Simulation summary

According to PBE, Co₉NbTaTi (space group P4mm) (biaxial ε_∥ = +1.6%, (100) plane) has a mean density of states in a window of roughly ±0.4 eV centred on E_F of 1.229 states/eV per atom, an elastic strain energy of 6.299 meV atom⁻¹ and a direction-averaged in-plane stress σ_ip (positive for tension) of 5.340 GPa.

At the r2SCAN+D3(BJ) level, Ca₂H₂ClBr (space group P4mm) (biaxial ε_∥ = -2%, (001) plane) shows a volume per atom of 17.6 A^3/atom.

At the PET-OMat-S (machine-learned potential) level, Co₆YCeB₄ (space group P6/mmm) (biaxial ε_∥ = +3%, (0001) plane) shows a volume per atom of 11.2 A^3/atom.

According to PBEsol, Ca₂GeO₄ (space group P2₁/c) has a volume per atom of 14.1 A^3/atom. Experimentally, Ca2GeO4 (Pnma) has a volume of 14.46 Å³/atom (295 K, diffraction).

According to PBEsol, MoAs (space group I41md) has a volume per atom of 15.9 A^3/atom.

At the PBEsol level, SnZrBa₂O₆ (space group P4/mmm) shows a static k value of 30.6.

At the PET-OMat-S (machine-learned potential) level, MgCd2HgS4 (space group P3m1) (remark: without LO-TO splitting) shows a highest Γ-point phonon frequency of 341 cm^-1.

According to r2SCAN, Pt₂Si₃ (space group P6₃/mmc) has a formation enthalpy of -0.54 eV per atom.

According to PET-OMAD-S (machine-learned potential), Cd6TeS2Se3 (space group Cm) has a formation enthalpy of -0.45 eV per atom.

At the LDA level, MoZrO₅ (space group Pm) (biaxial ε_∥ = +2%, (010) plane) shows a volume per atom of 13.6 A^3/atom.

According to PBE, Fe3Co4Pd5 (space group Pmmm) has a mean density of states in a window of roughly ±0.4 eV centred on E_F of 0.877 states/eV per atom, a spin polarization near the Fermi level of -64.24 % and a maximum site-projected spin moment of 3.109 μ_B.

According to revPBE+D3(BJ), AlCl₃ (space group C2/m) (biaxial ε_∥ = +2%, (001) plane) has a calculated electronic band gap of 5.09 eV.

At the LDA level, a 2D form of W₂MoTe₆ shows an electron affinity of 3.82 eV.

According to GFN1-xTB (tight binding), Bi₅SbTe₆ (space group P3m1) (biaxial ε_∥ = +0.75%, (0001) plane) has a volume per atom of 30.4 A^3/atom.

According to WC, a 2D form of V₂GeO₂ has a work function Φ of 5.35 eV.

At the LDA level, Ti₃HfSi₄ (space group Pm) (biaxial ε_∥ = -1.5%, (001) plane) shows a calculated electronic band gap of 0.00 eV.

According to PBE+U, Sn₃VKO₈ (space group Cm) has a magnetization M of 0.15 μB/atom.

According to LDA, NbFeTe₄ (space group Pm) (remark: doubtful: it includes the strain energy of another functional's geometry) has a formation enthalpy of -0.25 eV per atom.

According to SevenNet-l3i5 (machine-learned potential), delta2-MoN (biaxial ε_∥ = -0.5%, (0001) plane) has an elastic strain energy of 0.877 meV atom⁻¹ and a direction-averaged in-plane stress σ_ip (positive for tension) of -2.798 GPa.

At the r2SCAN level, Pd₂LaGe₂ (space group I4/mmm) (remark: without LO-TO splitting) shows a highest Γ-point phonon frequency of 218 cm^-1.

According to PBEsol, HfAuTeSe (space group R3m) (at 8 GPa) has a volume per atom of 20.4 A^3/atom.

According to PBEsol, CrTlS₂ (space group R3̄m) (remark: not the ground state) has a volume per atom of 21.0 A^3/atom. In experiments on CrTlS2 (R3m), the volume is 19.80 Å³/atom (diffraction).

At the HSE06@PBE level, NaCsF₂ (space group R3̄m) (+1.5% biaxial strain in (0001), no Poisson relaxation) shows a calculated smallest direct gap of 7.404 eV.

At the RPBE level, ScBiFe2O6 (space group R3) shows a maximum site-projected spin moment of 3.780 μ_B.